| Compound | Symmetry | System | experiment | Functional | Remark | Top optical phonon [cm-1] |
|---|---|---|---|---|---|---|
| L10 FePt | - | - | - | EAM (force field) | without LO-TO splitting | 232 |
| ScCu2AlO4 | P-3m1, no. 164 | - | - | SevenNet-l3i5 (machine-learned potential) | without LO-TO splitting | 747 |
| Zn2PCl | P3m1 | - | - | MACE-MPA-0+D3(BJ) (machine-learned potential) | without LO-TO splitting | 365 |
| MgZnF4 | Cmmm, no. 65 | uniaxial strain ∥ [010]: +0.8% | - | PET-MAD-S 1.6 (machine-learned potential) | without LO-TO splitting | 518 |
| ilmenite-type LiNbO3 | - | - | highest zone-centre phonon = 738 cm⁻¹ (powder, Raman scattering) | PBEsol | without LO-TO splitting | 775 |
| Na2NiO2 | Immm | +3% uniaxial strain along [100], other dimensions held | - | r2SCAN | without LO-TO splitting | 598 |
| La2ZrTiO7 | Cmc21, no. 36 | - | - | MACE-MPA-0 (machine-learned potential) | without LO-TO splitting | 851 |
| KCo2In9 | P6/mmm, no. 191 | P = 2 GPa | - | PBE | without LO-TO splitting | 256 |